First-principles data

* monoclinic RbAg3Te2 (C2/m), (001) facet: r2SCAN+rVV10 ionization energy 2.64 eV
* tetragonal Tc5Si3 (I4/mcm), (211) facet: r2SCAN work function 4.74 eV
* 2H-LiTaS2 (P63/mmc): r2SCAN calculated band gap 0.86 eV
* cubic Hg3BeSe4 (P-43m): HSE06 calculated band gap 0.85 eV
* monoclinic Ti4TaO8 (C2/m): r2SCAN+U+rVV10 net moment 0.08 μB/atom
* tetragonal NbMo2O6 (P4_2/mnm): r2SCAN shear modulus 91 GPa, Young's modulus 240 GPa
* monoclinic MnSiB (P2_1/m): r2SCAN (remark: the magnetic order is undecided) net moment 0.00 μB/atom
* orthorhombic FeAlF5 (Immm): r2SCAN+U density 3.57 g/cm³, energy above competing phases 16 meV/atom
* LiCaBi (Pnma): HSE06 calculated least direct gap 1.04 eV, calculated band gap with spin-orbit coupling 0.47 eV
* trigonal Ti6CO2 (P-31m), (10-10) facet: r2SCAN work function 3.16 eV
* tetragonal Rb2US4 (I4/mmm), point defect Ag_i: r2SCAN+rVV10, against HSE06's band edges defect's donor level, below the conduction-band bottom 0.18 eV, defect's deepest level, from the nearer band edge 0.18 eV
* cubic EuPd3B (Pm-3m): PBEsol volume 15.8 Å³/atom; vs measured: volume 14.78 Å³/atom (diffraction)
* monoclinic Zr2NbC2 (C2/m): r2SCAN volume 14.8 Å³/atom
* monoclinic Fe2Co13 (C2/m), (11-1) facet: r2SCAN work function 4.35 eV
* tetragonal GdCo4Sn6 (I-42m): r2SCAN volume 18.9 Å³/atom
* monoclinic FeSbTe (P2_1/c): r2SCAN net moment 0.00 μB/atom
* SmFe2B6 (Immm): r2SCAN (remark: 4f moments left out) largest atomic moment 1.64 μB, magnetisation 0.00 T, size of the spin polarisation at Fermi level 0.00 %, lead of parallel spins over the best other order -39 meV per magnetic atom
* orthorhombic NbIBr3 (Immm): r2SCAN+rVV10 net moment 0.00 μB/atom
* triclinic Sc15HfW16N48 (P1): r2SCAN energy of formation -1.10 eV/atom
* K2CuP (Cmcm): r2SCAN+rVV10 bulk modulus 28 GPa
* MgGa2SiN4 (Pmn21), (110) surface: band alignment in G0W0 (on r2SCAN's bands) (remark: about 0.7 eV more on a face of like energy) ionisation energy by G0W0 at the most stable face 6.71 eV
* orthorhombic CdInPS (Pmn2_1), (100) facet: band alignment in G0W0 (on r2SCAN's bands) ionisation energy by G0W0 6.36 eV, electron affinity by G0W0 4.72 eV
* orthorhombic Ca3PdGe3 (Cmcm): r2SCAN+rVV10 energy of formation -0.76 eV/atom
* orthorhombic BaMg2F6 (Pnma), (201) facet: r2SCAN ionization energy 7.57 eV
* monoclinic Be2Si2AsP3 (C2): an optimally tuned hybrid (PBE-based) tuned share of exact exchange at short range 23.7 %, spread of the Wannier function that it's tuned on 2.76 Å²
* tetragonal Cu8Al (I4/mmm): r2SCAN energy of formation -0.09 eV/atom
* Y5Bi4Te (I4/m): r2SCAN+rVV10 elongation of the equilibrium shape 1, flatness of the equilibrium shape 1, mean surface energy of the equilibrium shape 0.651 J/m², formation energy of a 5 nm particle -1.063 eV per atom, sphericity of the equilibrium shape 0.81
* Rb2Ga2B2P4O16(OH)2 (P-1): DD-RSH-CAM with spin-orbit coupling calculated excess of the least direct gap over the band gap by DD-RSH-CAM 0.00 eV
* PbMnTeO6 (P312): r2SCAN+U bulk modulus 111 GPa
* TiTa3C4 (Pm-3m), dilute V solute: r2SCAN heat of solution of V -0.87 eV, heat of solution of V at saturation 0.34 eV, change of volume by one atom of V -1.2 Å³
* VNi4Zn3 (P4/mmm): r2SCAN energy of formation -0.23 eV/atom
* tetragonal Sr(PF6)2 (P-4m2): r2SCAN+rVV10 net moment 0.00 μB/atom